DFT results

[HSE] BeCN2 [I-42d]: calculated band gap = 5.8 eV
[an optimally tuned hybrid with spin-orbit coupling] ordered Ba0.5Sr0.5HgO2 [R-3m, No. 166]: calculated band gap = 4.9 eV
[r²SCAN+rVV10] Ta4NiP [P4/nbm, No. 125], spin-unpolarized: calculated band gap = 0.0 eV
[DD-RSH-CAM with spin-orbit coupling] lithium gallium sulfide (LiGaS2) [I-42d, No. 122]: calculated band gap = 5.0 eV [experimental value: LiGaS2 (Pna21): optical gap 4.02 eV (at 80 K, from a Tauc plot of absorption, on a single crystal)]
[GGA-PBE] Cs2Mg2FeTe4 [Ibam, No. 72]: calculated band gap = 0.2 eV
[HSE] Ti3Co4Ge3 [Imm2]: calculated band gap = 0.0 eV
[GW (G0W0 from r²SCAN)] Cs2LiPO4 [Cmc21, No. 36], start: r²SCAN: calculated band gap = 7.7 eV
[r²SCAN+U] sodium iron trifluoride (NaFeF3) [Cmcm, No. 63]: calculated band gap = 3.1 eV